Simulation summary

compound	symmetry	case	measured	functional	remark	atomic volume [A^3/atom]
ordered Hf0.75Ti0.25N	R-3m	-	-	r2SCAN	-	11.0
Ni3Si5P	P3m1	-	-	LDA	-	12.8
ordered Zr0.5Ti0.5O2	P21/m	P = 6 GPa	-	PBEsol	doubtful: the cell's symmetry or starting geometry may have kept it from a lower structure	10.4
ordered CdTe0.5S0.5	P-4m2	-	-	Stillinger-Weber (force field)	-	29.1
Sc4AlInN6	C2/m	+0.5% uniaxial deformation along [010]	-	PBEsol	-	11.0
RuCoPtSi6	I4mm	-	-	PET-OMat-S (machine-learned potential)	-	14.8
PbNb2O6 (lead metaniobate)	R3	(0001) biaxial strain, ε = +0.5%	unstrained PbNb2O6 (R3m): volume = 13.62 Å³/atom (diffraction)	r2SCAN	-	14.0
Al3Ga3WO12	R3	at 9 GPa	-	PET-OMat-S+D3(BJ) (machine-learned potential)	-	9.3